At the r2SCAN level, PdNiGe₂ (space group Pmn2₁, #31) (+2.25% biaxial strain in the (001) plane) shows an electronic DOS in a window of about ±0.2 eV centered on the Fermi energy of 0.288 states/eV per atom, an E(ε) − E(0) of 8.473 meV per atom and an average in-plane stress (tensile positive) of 4.022 GPa.

According to PBE, Ta2WVP4 (space group P3m1) has an electronic DOS in a window of about ±0.2 eV centered on the Fermi energy of 0.320 states/eV per atom.

According to LDA, dicobalt boride (Co₂B) (space group I4/mcm, #140) (+3% biaxial strain in the (001) plane) has an electronic DOS in a window of about ±0.2 eV centered on the Fermi energy of 1.340 states/eV per atom, a spin polarisation of the electronic states near the Fermi level of -51.99 % and a maximum site-projected spin moment of 0.910 μ_B. Measurements on unstrained Co2B (tetragonal I4/mcm) find an ordered moment of 0.76 μB (for Co, magnetization).

According to PBEsol, GeScInSe₄ (space group I4̄m2, #119) has an electronic DOS in a window of about ±0.2 eV centered on the Fermi energy of 0.216 states/eV per atom.

At the PBEsol level, AgCuSnSe₃ (space group Cm, #8) (+1.5% uniaxial strain along [100], other dimensions held) shows an electronic DOS in a window of about ±0.2 eV centered on the Fermi energy of 0.094 states/eV per atom, an E(ε) − E(0) of 1.414 meV per atom and a σ_uniaxial (tensile > 0) of 1.327 GPa.

According to LDA (VWN), PdAu2Sn (space group F-43m) has an electronic DOS in a window of about ±0.2 eV centered on the Fermi energy of 0.341 states/eV per atom and an avg. Fermi velocity v_F of 9.089 10⁵ m/s.

According to PBEsol, La₂MoFeSi₂ (space group P4̄m2, #115) has an electronic DOS in a window of about ±0.2 eV centered on the Fermi energy of 1.180 states/eV per atom, a spin polarisation of the electronic states near the Fermi level of -23.19 % and a maximum site-projected spin moment of 2.081 μ_B.

According to optB88-vdW, Zn₃TlPAs₂ (space group P6̄m2, #187) (+1% biaxial strain in the (0001) plane) has an electronic DOS in a window of about ±0.2 eV centered on the Fermi energy of 0.576 states/eV per atom, an E(ε) − E(0) of 1.637 meV per atom and an average in-plane stress (tensile positive) of 0.816 GPa.

According to WC, orthorhombic nickel monosilicide (space group Pnma, #62) has an electronic DOS in a window of about ±0.2 eV centered on the Fermi energy of 0.256 states/eV per atom.

According to PBE, LiRhGa₂ (space group Fm3̄m, #225) has an electronic DOS in a window of about ±0.2 eV centered on the Fermi energy of 0.412 states/eV per atom, an avg. Fermi velocity v_F of 7.815 10⁵ m/s, a Drude plasma energy ħω_p averaged over directions of 7.213 eV and a product of resistivity and electron mean free path, averaged over directions of 8.055 10⁻¹⁶ Ω m².

According to PBE, VZn2Ge (space group P4/mmm) has an electronic DOS in a window of about ±0.2 eV centered on the Fermi energy of 0.880 states/eV per atom, an avg. Fermi velocity v_F of 2.843 10⁵ m/s, a spin polarisation of the electronic states near the Fermi level of 58.49 % and a maximum site-projected spin moment of 0.867 μ_B.

According to PBEsol, Hf₆MoGa₂ (space group P6̄2m, #189) has an electronic DOS in a window of about ±0.2 eV centered on the Fermi energy of 0.836 states/eV per atom.

At the PBE+D3(BJ) level, AuSbPBr (space group P3m1, #156) (at 0.5 GPa) shows an electronic DOS in a window of about ±0.2 eV centered on the Fermi energy of 0.380 states/eV per atom.

At the revPBE level, Si₄GeC₃ (space group Cm, #8) (-0.75% uniaxial strain along [010]) shows an electronic DOS in a window of about ±0.2 eV centered on the Fermi energy of 0.140 states/eV per atom.

At the PBEsol level, CaF2-type cobalt disilicide (-3% biaxial strain in the (001) plane) shows an electronic DOS in a window of about ±0.2 eV centered on the Fermi energy of 0.345 states/eV per atom, an avg. Fermi velocity v_F of 7.256 10⁵ m/s, an E(ε) − E(0) of 16.56 meV per atom and an average in-plane stress (tensile positive) of -6.904 GPa.

At the revPBE level, Ni₄GeSi₃ (space group R3, #146) shows an electronic DOS in a window of about ±0.2 eV centered on the Fermi energy of 0.362 states/eV per atom.

According to PBE, Sr2ZrNbO6 (space group P4/mmm) (on the lattice of Sr2TiNbO6) has an electronic DOS in a window of about ±0.2 eV centered on the Fermi energy of 0.199 states/eV per atom.

At the PBE level, ZrTiN₂ (space group P4/mmm, #123) (-2.4% biaxial strain in the (001) plane, other dimensions held) shows an electronic DOS in a window of about ±0.2 eV centered on the Fermi energy of 0.402 states/eV per atom, an avg. Fermi velocity v_F of 7.460 10⁵ m/s, an E(ε) − E(0) of 28.64 meV per atom and an average in-plane stress (tensile positive) of -18.51 GPa.

At the RPBE level, a sheet of LuTaS2Se2 (-0.5% biaxial strain in its plane) shows an electronic DOS in a window of about ±0.2 eV centered on the Fermi energy of 0.107 states/eV per atom, an E(ε) − E(0) of 0.678 meV per atom and a mean normal membrane stress (tension positive) of -0.361 N/m.

According to PBEsol, V2STe2 (space group P-6m2) (remark: doubtful: the average over energy may be far from the value at the Fermi level itself, and can even change the other way) has an electronic DOS in a window of about ±0.2 eV centered on the Fermi energy of 0.480 states/eV per atom.

At the RPBE level, CoNiGe2 (space group Pmc21) shows an electronic DOS in a window of about ±0.2 eV centered on the Fermi energy of 0.327 states/eV per atom.

According to PBE+D3, AgGaSeTe (space group P3m1, #156) (-2.4% uniaxial strain along [0001]) has an electronic DOS in a window of about ±0.2 eV centered on the Fermi energy of 0.355 states/eV per atom and an avg. Fermi velocity v_F of 6.268 10⁵ m/s.

At the PBEsol level, beryllium (Be) (space group P4₂/mnm, #136) shows an electronic DOS in a window of about ±0.2 eV centered on the Fermi energy of 0.090 states/eV per atom.

At the PBE level, a sheet of NbO2 (+1.6% uniaxial strain along a shortest lattice vector, other dimensions held) (remark: doubtful: the cells may differ in a second way, such as a distortion that only some of them made, so their differences needn't come from the stated change) shows an electronic DOS in a window of about ±0.2 eV centered on the Fermi energy of 0.667 states/eV per atom, an E(ε) − E(0) of 2.058 meV per atom and a σ_2D (uniaxial, tensile positive) of 2.726 N/m.